Relaxed structures from a DFT study of α-Ga2O3 (R-3c) with Nb on 6.25% of the Ga sites (2.6×10²¹ cm⁻³); periodic array of neutral dopants, at the undoped r2SCAN lattice

They can include metastable forms, forms that only their symmetry keeps from distorting, and reference structures, such as a clean host or a free molecule. Many lattices were held, and may come from another functional.

A doped cell (Ga15NbO24, net moment 1.9 μB), relaxed in r2SCAN on the undoped crystal's lattice:
{"group": "R3", "cell": {"a": 9.971, "c": 13.444}, "sites": [["Ga", "3a", 0, 0, 0.1449], ["Ga", "3a", 0, 0, 0.3545], ["Ga", "3a", 0, 0, 0.64], ["Ga", "9b", 0.0012, 0.5001, 0.8558], ["Ga", "9b", 0.0045, 0.503, 0.145], ["Ga", "9b", 0.1651, 0.3337, 0.6892], ["Ga", "9b", 0.1678, 0.8302, 0.9795], ["Nb", "3a", 0, 0, 0.8558], ["O", "9b", 0.0013, 0.1511, 0.2503], ["O", "9b", 0.0132, 0.1789, 0.5825], ["O", "9b", 0.0149, 0.3348, 0.0857], ["O", "9b", 0.0153, 0.8341, 0.0828], ["O", "9b", 0.0154, 0.6807, 0.5816], ["O", "9b", 0.1549, 0.4728, 0.588], ["O", "9b", 0.1575, 0.1549, 0.7462], ["O", "9b", 0.1684, 0.6831, 0.0828]]}
